Simulation summary

Crystal & Symmetry & System & Method & Remark & Result \\
\hline
hexagonal intermetallic Ca$_{2}$Sm$_{3}$Pt$_{3}$ & P6$_{3}$/mcm, hexagonal & - & r²SCAN & 4f moments left out & net spin moment 0.0 Bohr magnetons per atom \\
triclinic (C$_{3}$AsN$_{3}$F$_{8}$)$_{3}$(C$_{3}$AsN$_{3}$IF$_{7}$) & P1, triclinic & (010) surface plane & r2SCAN+rVV10 & - & E$_{surf}$ 0.1 J m⁻² \\
MnP-type platinum monogermanide (011) & Pnma, orthorhombic & slab: large & RPBE & - & CO adsorption energy (RPBE) -0.38 eV \\
Na3LiNiSn4O12 & P2/m & - & r²SCAN & - & net spin moment 0.0 Bohr magnetons per atom \\
hexagonal aluminum tungsten nitride Al$_{2}$W$_{3}$N$_{6}$ & P6$_{3}$/mcm, hexagonal & - & r2SCAN, at 300 K with vibrations & - & r2SCAN volume at 300 K including vibrational effects 9.80 Å^3/atom \\
monoclinic barium chromium sulfide Ba$_{2}$CrS$_{4}$ & P2$_{1}$/m, monoclinic & - & HSE & - & calculated VBM–CBM gap 1.9 eV \\
Li3Co2Fe3O8 & Im-3m & ion: O, by: vacancy, directions: 1 & a search for hops corrected in HSE06 (with a learned potential, which alone relaxed some or all structures) & here with no correction for the supercell's size & O vacancy migration barrier along the lowest-energy path (HSE06) 2.54 eV \\
cubic titanium tantalum nitride Ti$_{3}$TaN$_{4}$ & Pm$\bar{3}$m, cubic & - & r²SCAN & - & rigidity modulus 195 GPa; E-modulus 485 GPa \\
orthorhombic copper oxide Cu$_{3}$O$_{4}$ & Cmmm, orthorhombic & - & r2SCAN+U+rVV10 & - & volume per atom 12 Å^3/atom \\
tetragonal lanthanum ruthenium germanide LaRuGe & P4/nmm, tetragonal & - & r²SCAN & - & B$_{0}$ 74 GPa \\
monoclinic Tl$_{2}$Si$_{2}$O$_{7}$ & C2/m, monoclinic & - & r²SCAN & - & rigidity modulus 44 GPa; E-modulus 120 GPa \\
monoclinic YAlB$_{2}$O$_{6}$ & C2/c, monoclinic & - & r²SCAN & - & rigidity modulus 144 GPa; E-modulus 355 GPa \\
tetragonal BaYHO$_{2}$ & P4/mmm, tetragonal & - & r²SCAN & - & volume per atom 16 Å^3/atom \\
TaNiAs2 & Pnma & - & r²SCAN & - & net spin moment 0.0 Bohr magnetons per atom \\
triclinic Zn$_{12}$Sn$_{5}$Si$_{7}$N$_{24}$ (101) & P1, triclinic & - & r²SCAN & - & E$_{surf}$ 1.9 J m⁻² \\
hexagonal rhenium triboride (ReB$_{3}$) & P$\bar{6}$m2, hexagonal & pH: 7 & a Pourbaix diagram (r2SCAN, with tabulated energies of ions and oxides) & - & thermodynamic driving force for aqueous decomposition at pH 7 and a potential of 0 V 1.95 eV per atom; dissolved plus gaseous atom fraction on an O- and H-free basis (pH = 7, E = 0 V) 75 %; volume ratio of oxygen-containing solid products to the parent phase at pH 7 and 0 V 0.0 \\
Ca20Si8O33(CO3)3 & P1 & interstitial O & r²SCAN & - & E$_{b}$ of one added O atom 0.49 eV; relaxation volume of one O interstitial -5.2 Å³; change in total magnetization of the cell upon insertion of one O atom 0.00 μ_B \\
orthorhombic barium strontium titanium oxide BaSr$_{3}$Ti$_{2}$O$_{8}$ & Amm2, orthorhombic & - & HSE & - & volume per atom 14 Å^3/atom \\
trigonal Mg$_{11}$Al$_{2}$O$_{2}$(NH)$_{2}$(CN$_{2}$)$_{9}$Cl$_{2}$ & P$\bar{3}$m1, trigonal & - & HSE & - & calculated minimum direct energy gap 0.98 eV \\
rhombohedral nickel manganese molybdenum nitride NiMn$_{3}$Mo$_{2}$N$_{6}$ & R$\bar{3}$m, rhombohedral & - & r²SCAN & - & mass density 7.26 g/cc; energy above the convex hull of competing phases 19 meV per atom; atomisation energy per atom 5.04 eV per atom; electronic density of states at the Fermi level N(E$_{F}$) 0.13 per eV per atom \\
tetragonal intermetallic VZn$_{2}$Al & P4/mmm, tetragonal & - & revTPSS & - & volume per atom 14 Å^3/atom \\
hexagonal yttrium copper antimonide YCuSb & P$\bar{6}$m2, hexagonal & - & r²SCAN & - & mass density 6.92 g/cc; energy above the convex hull of competing phases 84 meV per atom; atomisation energy per atom 4.37 eV per atom; electronic density of states at the Fermi level N(E$_{F}$) 0.28 per eV per atom \\
monoclinic BaLaBiZnO$_{6}$ & Pc, monoclinic & - & r²SCAN & - & mass density 7.62 g/cc; energy above the convex hull of competing phases 33 meV per atom; atomisation energy per atom 4.93 eV per atom \\
cubic cesium rubidium cadmium chloride CsRb$_{3}$Cd$_{4}$Cl$_{12}$ (100) & Im$\bar{3}$, cubic & - & r2SCAN+rVV10 & - & E$_{surf}$ 0.5 J m⁻² \\
CoPdPt2 & R3m & (0001) surface, slab: large & r²SCAN & - & *H$_{2}$O adsorption energy ΔE from r2SCAN -0.34 eV \\
Co3Si & P63/mmc & - & r²SCAN & - & energy cost of the most favourable interchange of two atoms of different species 0.07 eV \\
MgIr2Sn2 & P-3m1 & - & r²SCAN & - & net spin moment 0.0 Bohr magnetons per atom \\
trigonal barium tantalum oxide Ba$_{5}$Ta$_{4}$O$_{15}$ & P$\bar{3}$m1, trigonal & - & HSE & - & formation energy -3.1 eV per atom \\
rhombohedral intermetallic Zr$_{2}$TaRe$_{3}$ (02$\bar{2}$1) & R$\bar{3}$m, rhombohedral & - & r²SCAN & - & E$_{surf}$ 3.0 J m⁻² \\
orthorhombic potassium tantalum niobium oxide K$_{2}$TaNbO$_{6}$ (110) & Amm2, orthorhombic & - & r²SCAN & - & E$_{surf}$ 1.2 J m⁻² \\
orthorhombic sodium germanate (Na$_{2}$GeO$_{3}$) & Cmc2$_{1}$, orthorhombic & - & GGA-PBEsol & - & rigidity modulus 28 GPa; E-modulus 72 GPa \\
cubic lanthanum gallium molybdenum oxide La$_{3}$Ga$_{3}$Mo$_{2}$O$_{12}$ & Ia$\bar{3}$d, cubic & neutral Ga monovacancy, Ga-rich limit & r²SCAN & - & formation enthalpy 1.5 eV \\